Simulation summary

* B7NP6 in I-4m2, -3.6% uniaxial strain along [001]: PET-MAD-S 1.6 (machine-learned potential) V/N 10.6 Å^3/atom
* trigonal Pd₂ZrO₆ in P-31m, +1% uniaxial strain parallel to [1-100]: r²SCAN mean transverse strain ε_trans -0.390 %
* SnSi3 in R-3m, on the lattice of GeSi3: vdW-DF-C09 electronic density of states near the Fermi level (within about 0.2 eV) 0.082 states/eV per atom
* tetragonal Bi₂O₂Se in I4/mmm, P = 10 GPa: r²SCAN (remark: doubtful: two programs disagree under PBEsol) average κL at 300 K 6.294 W/m·K, phonon thermal conductivity perpendicular to the c-axis at 300 K 7.499 W/m·K, lattice thermal conductivity parallel to c (300 K) 3.884 W/m·K, mean κ_lat of the monoisotopic crystal at T = 300 K 6.402 W/m·K [experimental value: Bi2O2Se (I4/mmm) at ambient pressure: thermal conductivity = 1 W/(m K) (polycrystal, 295 K, measured total); Bi2O2Se (I4/mmm) at ambient pressure: thermal conductivity = 1.74 W/(m K) (single crystal, in the basal plane, 300 K, frequency-domain thermoreflectance), thermal conductivity = 0.92 W/(m K) (single crystal, along c, 300 K, frequency-domain thermoreflectance)]
* layered RhLiO₂: GGA-PBEsol (remark: without LO-TO splitting) ω_max(Γ) 508 cm^-1
* rhombohedral Sn₄CuPd₂ in R-3m: N12 heat of formation -0.35 eV atom⁻¹
* rhombohedral Zn₂PdBa in R-3m: r2SCAN+SOC heat of formation -0.46 eV atom⁻¹
* AgAl3Bi2Te2 in P-4m2: GGA-PBEsol bulk modulus B0 46 GPa
* ZnO in F-43m: LDA V/N 11.2 Å^3/atom [experimental value: ZnO (P63mc): volume = 11.90 Å³/atom (293 K, diffraction)]
* cubic Ti₂MgO₄, +1% uniaxial strain parallel to [001]: r²SCAN minimum optical phonon frequency ω_min at the Γ point (imaginary modes negative) 182.4 cm^-1
* orthorhombic In₃PtLa₄ in Pmm2: r²SCAN V/N 30.9 Å^3/atom
* white tin (Sn), -1% uniaxial strain parallel to [001]: LDA minimum optical phonon frequency ω_min at the Γ point (imaginary modes negative) 46.86 cm^-1